Computed values

compound; symmetry; system; theory; remark; result; observed
GeSi9; Imm2; -; GFN1-xTB (tight binding); -; volume 22.2 Å³ per atom; -
cubic Heusler Ni2MnGa; -; +0.5% biaxial strain in the (001) plane; PBE; -; "density 8.202 g/cm³; mean distance to the nearest neighbour 2.515 Å; shortest distance from Ga to its first shell of neighbours 2.515 Å; longest distance from Ga to its first shell of neighbours 2.515 Å; strain normal to the (001) plane -0.974 %"; unstrained Ni2MnGa (Fm-3m): density = 8.13 g/cm³ (single crystal)
spinel CdCr2S4; -; -; HSEsol; -; largest spin moment on one atom 3.139 μB; ordered moment = 3 μB (normal cubic spinel, single crystal, for Cr, 2 K, SQUID magnetometry)
HfZrS2Se2; #5; C2 order with 67% unlike pairs; PBEsol; -; volume 30.0 Å³ per atom; -
VCoNiSi6; #107; -; PBE; -; density of states within about 0.2 eV of the Fermi level 0.304 states/eV per atom; -
TaWS2Se2; Pm; -; PBE+D3(BJ); -; volume 19.4 Å³ per atom; -
PbZnSe2; #156; at 2 GPa; PBEsol; -; volume 28.3 Å³ per atom; -
Mg2Cd4Se3Te3; #156; -2.4% uniaxial strain along [11-20]; r2SCAN; doubtful: the differences between the cells may be largely numerical noise or rounding; hole mass (harmonic mean over directions) 0.337 m_e; -
Ti2Sn2TeS3Se4; -; 2D form; PBE; doubtful; work function 5.76 eV; -
InGaAlAs3; #44; -; LDA; -; mean electron effective mass 0.04 electron masses; -
h-BN; -; +2% uniaxial strain along [11-20], other dimensions held; non-SCC DFTB+LJ (tight binding); -; theoretical band gap 3.38 eV; unstrained BN (hexagonal (α-BN), P63/mmc): band gap = 6.0 eV (approximate)
ZrTi2PtSi4; #6; -; PBEsol; -; "shortest distance from Pt to its first shell of neighbours 2.449 Å; longest distance from Pt to its first shell of neighbours 2.846 Å"; -